formula, space group, case, observed, theory, remark, result
Mn3Al2Sn, "P-3m1, No. 164", -, -, LDA, -, V/N 12.9 Å^3/atom
BaLuIn2, P4/mmm, -, -, r²SCAN, -, density of states N(E) averaged over approximately E_F ± 0.2 eV 0.653 states/eV per atom; ⟨v_F⟩ 5.056 10⁵ m/s
fluorite-type FeSi2, -, ε_biax = +3.6% in the (001) plane, unstrained FeSi2 (P4/mmm): volume = 12.88 Å³/atom (diffraction), PET-OMat-S (machine-learned potential), -, V/N 13.6 Å^3/atom
SiAsH, "P3m1, No. 156", -, -, HSE06+D3(BJ), -, calculated minimum direct band gap 3.746 eV
Y2CS, "R3m, No. 160", ε_biax = -0.75% in the (11-20) plane, -, PET-OMAD-S (machine-learned potential), -, V/N 18.3 Å^3/atom
Na2TeBr4I2, "C2/m, No. 12", -, -, r²SCAN, -, static relative permittivity 9.8
BaMgIn3, "I4mm, No. 107", -, -, r²SCAN, doubtful, unscreened plasma frequency along c 2.501 eV
In6P3As2Sb, "Pmm2, No. 25", -, -, r²SCAN+D3(BJ), -, formation energy per atom -0.31 eV per atom
double perovskite MgLa2GeO6, -, +3% strain applied along the [11-20] axis, -, r²SCAN+D3(BJ), -, V/N 11.8 Å^3/atom
V3In, Pm-3n, -, -, vdW-DF-C09, without LO-TO splitting, highest optical phonon frequency at Γ 252 cm-1
In3GaP3Sb, "R3m, No. 160", -, -, r²SCAN+SOC, -, formation energy per atom -0.34 eV per atom
Y3ScCu4Si4, "C2/m, No. 12", -, -, r²SCAN, -, formation energy per atom -0.72 eV per atom